[GGA-PBEsol] In4NAs3 (Amm2), (001) plane strained biaxially by -0.75%: theoretical VBM–CBM gap = 0.00 eV
[HSE06] Be3Mn3Se4Te2 (P3m1) (remark: not the ground state; doubtful): theoretical VBM–CBM gap = 0.68 eV
[HSE06] TaW4Nb (P-3m1): theoretical VBM–CBM gap = 0.00 eV
[CAM-B3LYP] RbCa2TaO5 (Immm): theoretical VBM–CBM gap = 7.99 eV
[LDA] MoNiAl2 (P4/mmm): theoretical VBM–CBM gap = 0.00 eV
[GGA-PBEsol] In5NP3As (Imm2), -1% uniaxial deformation along [100]: theoretical VBM–CBM gap = 0.00 eV
[HSE06] CoAlGe (P4/nmm), ε_biax = +2% in the (110) plane, all other strains zero: theoretical VBM–CBM gap = 0.00 eV
[GGA-PBEsol] L12 PtNi3 (Pm-3m), (110) plane strained biaxially by -2%: theoretical VBM–CBM gap = 0.00 eV
[HSE12] GaAl2As3 (I-4m2), -2.4% biaxial strain in the (110) plane: theoretical VBM–CBM gap = 2.07 eV
[HISS] AgCu5 (P4/mmm), at p = 20 GPa: theoretical VBM–CBM gap = 0.00 eV
[GGA-PBEsol] Cu2MgSiS3Te (Cm): theoretical VBM–CBM gap = 1.09 eV
[HSE06] ordered K0.5Na0.5CaBr3 (R3): theoretical VBM–CBM gap = 5.73 eV
[r2SCAN+rVV10] Mg2Au2Ga (C2/m): theoretical VBM–CBM gap = 0.00 eV
[HSE06+D3(BJ)] α-arsenic tritelluride (C2/m), -3% uniaxial deformation along [001]: theoretical VBM–CBM gap = 0.57 eV; vs observed: unstrained As2Te3 (C2/m): band gap = 0.43 eV
[LDA] ordered Al0.5Ga0.5N (Pmn21): theoretical VBM–CBM gap = 3.05 eV
[HISS] ordered Zr0.5Ti0.5Si2 (C2/m): theoretical VBM–CBM gap = 0.00 eV